Calculations on InGeTe3 in P21/m with DFT-PBEsol (remark: without LO-TO splitting) yield a highest zone-center phonon of 185 cm⁻¹.
With SevenNet-l3i5 (machine-learned potential), we obtain for SrYAgSe3 in P21/m (remark: without LO-TO splitting) a highest zone-center phonon of 189 cm⁻¹.
With PET-OMat-S (machine-learned potential), we obtain for CaZn2AlSi in Imm2 (remark: without LO-TO splitting) a highest zone-center phonon of 352 cm⁻¹.
Calculations on Fe4IrAl5 in P4/mmm with MACE-MPA-0 (machine-learned potential) (remark: without LO-TO splitting) yield a highest zone-center phonon of 330 cm⁻¹.
Calculations on Mg3Zr4 in P63/m with EAM (force field) (remark: without LO-TO splitting) yield a highest zone-center phonon of 305 cm⁻¹.
Calculations on Pd2Ga2Al in P-3m1 with DFT-PBEsol (remark: without LO-TO splitting) yield a highest zone-center phonon of 311 cm⁻¹.
With SevenNet-l3i5 (machine-learned potential), we obtain for Au5Ag4Ge in P4/mmm (remark: without LO-TO splitting) a highest zone-center phonon of 148 cm⁻¹.
With MACE-MPA-0 (machine-learned potential), we obtain for Hf3ZrCN2 in R3m (remark: without LO-TO splitting) a highest zone-center phonon of 540 cm⁻¹.
With DFT-PBEsol, we obtain for YRh2GaSi in P4/nmm (remark: without LO-TO splitting) a highest zone-center phonon of 434 cm⁻¹.
With MACE-MPA-0 (machine-learned potential), we obtain for Ag3Cu4 in I4/mmm (remark: without LO-TO splitting) a highest zone-center phonon of 209 cm⁻¹.
With PET-OMat-S (machine-learned potential), we obtain for CaAgCuSi2 in I-4m2 (remark: without LO-TO splitting) a highest zone-center phonon of 426 cm⁻¹.
With rVV10, we obtain for HfNbS2Te2 in P2/m (remark: without LO-TO splitting) a highest zone-center phonon of 307 cm⁻¹.
With PET-MAD-S 1.6 (machine-learned potential), we obtain for RhAuGa3 in C2/m (remark: doubtful; without LO-TO splitting) a highest zone-center phonon of 294 cm⁻¹.
Calculations on ordered Cs0.5K0.5PtO2 in Amm2 with MACE-MPA-0 (machine-learned potential) (remark: doubtful: it relaxed to a cell whose proportions differ from the given one's by over 8%; without LO-TO splitting) yield a highest zone-center phonon of 509 cm⁻¹.
Calculations on LaRh4Ge2 in P42/mnm with PET-OMAD-S (machine-learned potential) (remark: without LO-TO splitting) yield a highest zone-center phonon of 251 cm⁻¹.
Calculations on MnGeS4 in C2/m with DFT (LDA) (remark: doubtful: it relaxed to a cell whose proportions differ from the given one's by over 8%; without LO-TO splitting) yield a highest zone-center phonon of 367 cm⁻¹.
With PET-OMAD-S (machine-learned potential), we obtain for SrPb4Se5 in Immm (remark: without LO-TO splitting) a highest zone-center phonon of 154 cm⁻¹.
Calculations on ordered Mg0.5Zn0.5S0.75Te0.25 in Cm with DFT-PBEsol (remark: without LO-TO splitting) yield a highest zone-center phonon of 367 cm⁻¹.
Calculations on V2Fe3Al in P4/mmm with PET-OMat-S (machine-learned potential) (remark: without LO-TO splitting) yield a highest zone-center phonon of 375 cm⁻¹.
Calculations on nickel(II) molybdate in Cmcm with PET-OMat-S (machine-learned potential) (remark: without LO-TO splitting) yield a highest zone-center phonon of 879 cm⁻¹. When NiMoO4 (C2/m) is measured, the highest zone-centre phonon is 961.7 cm⁻¹ (single crystal, 295 K, Raman spectroscopy).
Calculations on MgBeZn2Te4 in P3m1 with DFT-PBEsol (remark: without LO-TO splitting) yield a highest zone-center phonon of 458 cm⁻¹.
Calculations on copper(II) tantalate in Imm2 with SevenNet-l3i5+D3(BJ) (machine-learned potential) (remark: without LO-TO splitting) yield a highest zone-center phonon of 905 cm⁻¹.
With MEAM (force field), we obtain for Mn3Fe4 in C2/m (remark: without LO-TO splitting) a highest zone-center phonon of 266 cm⁻¹.
Calculations on Mg5Ga4Al4 in I4/m with DFT-PBEsol (remark: without LO-TO splitting) yield a highest zone-center phonon of 297 cm⁻¹.
With DFT-PBEsol, we obtain for SnGeSiO6 in P312 (remark: without LO-TO splitting) a highest zone-center phonon of 756 cm⁻¹.
Calculations on Zr3NbTe8 in R-3m with rVV10 (remark: without LO-TO splitting) yield a highest zone-center phonon of 209 cm⁻¹.
Calculations on La2AsTe in P4/mmm with DFT-PBEsol (remark: without LO-TO splitting) yield a highest zone-center phonon of 179 cm⁻¹.
Calculations on Ba3In2Bi4 in C2/m with PET-OMAD-S (machine-learned potential) (remark: without LO-TO splitting) yield a highest zone-center phonon of 125 cm⁻¹.
Calculations on Cs2AgCl7 in I4/mmm with PET-OMat-S (machine-learned potential) (remark: without LO-TO splitting) yield a highest zone-center phonon of 337 cm⁻¹.
With DFT (LDA), we obtain for MgWRh2 in P4/mmm (remark: without LO-TO splitting) a highest zone-center phonon of 301 cm⁻¹.
With PET-OMAD-S (machine-learned potential), we obtain for CaRuRhC2 in I-4m2 (remark: without LO-TO splitting) a highest zone-center phonon of 568 cm⁻¹.
With PET-OMAD-S (machine-learned potential), we obtain for TiPSe in Immm (remark: without LO-TO splitting) a highest zone-center phonon of 361 cm⁻¹.